| crystal | space group | system | experiment | theory | atomic volume [A^3/atom] |
|---|---|---|---|---|---|
| C15 Cr₂Zr | #227 | -1.5% biaxial strain in the (111) plane | unstrained Cr2Zr (Fd-3m): volume = 15.65 Å³/atom (diffraction) | PET-OMAD-S (machine-learned potential) | 14.5 |
| Ag₆NbS₈Ta | #115 | - | - | PBEsol | 26.2 |
| AuCuInPd | #47 | - | - | PET-OMat-S (machine-learned potential) | 16.5 |
| HgIrF6 | R-3 | - | - | HSE06 | 15.4 |
| HfNiRuTi | #99 | - | - | SevenNet-l3i5 (machine-learned potential) | 15.7 |
| Rh4Pd5 | I4/mmm | - | - | PET-OMat-S (machine-learned potential) | 14.7 |
| Ga₂Ge₂S₅ | #164 | -3.6% biaxial strain in the (0001) plane | - | r²SCAN+rVV10 | 18.2 |
| Ge₂HfNi₂ | #139 | - | - | rVV10 | 15.3 |